Calculated properties

Within DFT-r2SCAN, TiSc2As3 in I4/mmm, #139 is found to have a volume of 19.4 Å³ per atom.

Ca2OF2 in P-3m1, #164 was studied in DSH, where its calculated smallest direct gap equals 8.789 eV.

Within DFT-HSE06, NbHfS3Te in P3m1, #156 (uniaxial strain ε = +0.75% along [1-100]) is found to have a calculated band gap of 0.00 eV.

Within DFT-HSE06, Zn4CoMgO6 in P3, #143 is found to have a magnetic moment of 0.25 μB per atom.

GaAl3Ge4Se4 in C2/m, #12 was studied in rVV10, where its formation energy equals -0.46 eV per atom.

HfAuNi4 in F-43m was studied in PET-OMat-S (machine-learned potential), where its formation energy equals -0.45 eV per atom.

Within DFT-PBEsol, Cs2CeI6 in P-3m1 is found to have a density of 4.837 g/cm³, a mean distance to the nearest neighbour of 3.223 Å, a lattice constant a of 8.248 Å, a lattice constant c of 6.803 Å and a mean distance from the Ce site to its 6 nearest neighbours of 2.987 Å.

Within vdW-DF-C09, WRu8 in I4/mmm is found to have a density of states within about 0.2 eV of the Fermi level of 1.066 states/eV per atom.

Within DFT-PBEsol, a 2D form of ordered SnSe0.5Te0.5 (at the lattice parameters of Ge2SeTe) is found to have a work function of 3.34 eV.

Within DFT-PBEsol, MgAg2I4 in Cmmm, #65 is found to have an elastic Debye temperature of 129.8 K.

Within vdW-DF-cx, SnCo2Cr in Fm-3m, #225 (at the lattice parameters of CrRh2Sn) is found to have a density of states within about 0.2 eV of the Fermi level of 0.833 states/eV per atom, a mean Fermi velocity of 1.778 10⁵ m/s, a spin polarisation near the Fermi level of 77.32 % and a largest spin moment on one atom of 2.498 μB.

Al6Cu2NiPt in P3m1, #156 (+1% biaxial strain parallel to (0001)) was studied in PET-OMat-S (machine-learned potential), where its volume equals 15.2 Å³ per atom.

Cu2NiAl3 in P4mm, #99 was studied in DFT-PBEsol, where its formation energy equals -0.32 eV per atom.

Within LAK, SrB2PbO6 in R-3, #148 is found to have an electron effective mass of 0.82 electron masses.

Within EV93, Na2CaI4 in C2/m, #12 is found to have a mean electronic relative permittivity of 3.451 and a long-wavelength refractive index (mean over directions) of 1.858.

Within DFT-PBEsol, GeSi8C in R3m, #160 is found to have a volume of 18.3 Å³ per atom.

Within DFT-PBEsol, MnCu2Ba2O2Se2 in I4/mmm, #139 is found to have a density of states within about 0.2 eV of the Fermi level of 0.309 states/eV per atom, a spin polarisation near the Fermi level of -78.53 % and a largest spin moment on one atom of 3.556 μB.

Within DFT-PBEsol, HoCoC in P42/mmc is found to have a volume of 14.4 Å³ per atom.

Within revTPSS, ZnGeS3 in R-3 (remark: doubtful: it includes the strain energy of another functional's geometry) is found to have a formation energy of -0.34 eV per atom.

Ag2LiPt5 in I4/mmm, #139 (+3% (001) biaxial strain, out-of-plane dimension fixed) was studied in DFT-PBEsol, where its density of states within about 0.2 eV of the Fermi level equals 0.683 states/eV per atom, its energy relative to the unstrained cell equals 32.61 meV/atom and its mean in-plane stress, positive in tension equals 11.05 GPa.

Bi4CoFe4 in I4/m, #87 (at the lattice parameters of Fe4CoSb4) was studied in DFT-r2SCAN, where its magnetic moment equals 1.35 μB per atom.

Within DFT-PBEsol, chalcopyrite AlCuS2 (+1% biaxial strain parallel to (001)) is found to have a volume of 18.2 Å³ per atom. Measurements on unstrained AlCuS2 (I-42d) find a volume of 18.57 Å³/atom (diffraction).

Within PET-OMat-S (machine-learned potential), CaSrTeO5 in P1, #1 is found to have a lowest optical phonon at the zone centre (negative if imaginary) of 98.99 cm⁻¹.

Within SevenNet-0+D3(BJ) (machine-learned potential), UCs2O2Cl4 in C2/m, #12 (+2.25% biaxial strain parallel to (001)) is found to have an energy relative to the unstrained cell of 1.915 meV/atom and a mean in-plane stress, positive in tension of 0.443 GPa.